Computed values

Formula & Symmetry & System & measured & Functional & Result \\
\hline
Li5Ir2PdPt2 & P-6m2 & - & - & r2SCAN+rVV10 & highest Drude plasma frequency along any direction 8.21 eV; plasma frequency anisotropy (ω$_p$,max − ω$_p$,min) 7.74 eV \\
AgCsBr$_2$ & Cmcm, no. 63 & - & - & DD-RSH-CAM with spin-orbit coupling & theoretical energy band gap 4.94 eV \\
YAs$_2$O$_4$Cl & Amm2, no. 38 & - & - & r2SCAN+rVV10 & enthalpy of formation -2.10 eV/atom \\
SnAgNa$_2$ & F$\bar{4}$3m, no. 216 & - & - & PBEsol with the coupling to phonons & Sommerfeld coefficient 5.08 mJ/(mol K²) \\
Zr$_2$YAs$_3$ & P$\bar{3}$m1, no. 164 & - & - & r2SCAN+rVV10 & enthalpy of formation -1.48 eV/atom \\
corundum-type vanadium trioxide & R$\bar{3}$c, no. 167 & - & - & r2SCAN+rVV10 & total magnetic moment per atom 0.00 Bohr magnetons per atom \\
chromium monoselenide & P4$_2$/mmc, no. 131 & - & CrSe (P63/mmc): ordered moment = 2.9 μB (powder, for Cr, in the basal plane, neutron diffraction) & r2SCAN+rVV10 & maximum on-site magnetic moment 3.52 Bohr magnetons; magnetic polarization J 0.99 T; min(E$_{non}$-FM) − E$_{FM}$ 3 meV per magnetic atom \\
pyrite-type CdS2 & Pa-3 & - & - & HSE06 & enthalpy of formation -0.43 eV/atom \\
Mg$_2$NF & Pmma, no. 51 & - & - & HSE06 & theoretical smallest direct band-gap energy E$_g$,dir 2.96 eV \\
NiSc$_2$B$_2$ & Cmmm, no. 65 & - & - & r2SCAN & mass density 4.59 g/cm3; decomposition energy (negative if stable) 109 meV per atom; cohesive energy (E$_{coh}$) 5.64 eV/atom; density of states at the Fermi level 0.47 per eV per atom \\
Au$_5$Ca & F$\bar{4}$3m, no. 216 & - & - & PBEsol with the coupling to phonons & Sommerfeld coefficient 5.20 mJ/(mol K²) \\
BaGeP$_2$S$_6$ & P2$_1$, no. 4 & - & - & r2SCAN+rVV10 & static relative permittivity 11.0 \\
K$_3$SbSe$_3$S & Cc, no. 9 & - & - & HSE06 & theoretical energy band gap 2.53 eV \\
BaGe2Br6 & P4/mmm & - & - & r2SCAN+rVV10 & mass density 3.95 g/cm3; cohesive energy (E$_{coh}$) 3.26 eV/atom \\
H2SO4 & C2/c & - & - & r2SCAN+D4, at 0 K, by one route & spontaneous polarization 0.0 μC cm⁻² \\
K2TeSe2 & Immm & - & - & r2SCAN & minimum direct band gap in r2SCAN (starting point of the model) 0.78 eV \\
cubic barium titanium oxide & Pm$\bar{3}$m, no. 221 & - & BaTiO3 (P4mm): formation enthalpy = -3.4405 eV/atom (298 K) & HSE06 & enthalpy of formation -3.22 eV/atom \\
Pb$_7$K$_2$ & P$\bar{3}$m1, no. 164 & - & - & linear response in PBEsol & electron-phonon coupling constant 1.34 \\
lead monoxide & Ibam, no. 72 & - & PbO (phase not stated): formation enthalpy = -219 kJ/mol, or -1.135 eV/atom (298 K) & r2SCAN+rVV10 & enthalpy of formation -1.26 eV/atom \\
Al$_2$HgCa$_2$ & I4/mmm, no. 139 & wavelength: 532, thickness: 10 & - & PBEsol, from the optical spectrum & Drude plasma frequency 6.30 eV \\
chalcopyrite silver aluminum disulfide & I$\bar{4}$2d, no. 122 & - & refractive index = 2.3 (chalcopyrite) & an independent-particle absorption spectrum (r2SCAN, shifted to HSE06's gap) & Δn at 589 nm 0.064; index of refraction at 589 nm 2.36; theoretical optical absorption edge minus bandgap 0.19 eV \\
Ga$_3$Rh & Cmcm, no. 63 & - & - & r2SCAN+D4 & total magnetic moment per atom 0.00 Bohr magnetons per atom \\
ilmenite-type SnTiO$_3$ & - & - & - & LDA & volume per atom 14.5 Å3/atom \\
PdYGe$_2$ & Immm, no. 71 & - & - & r2SCAN & enthalpy of formation -0.80 eV/atom \\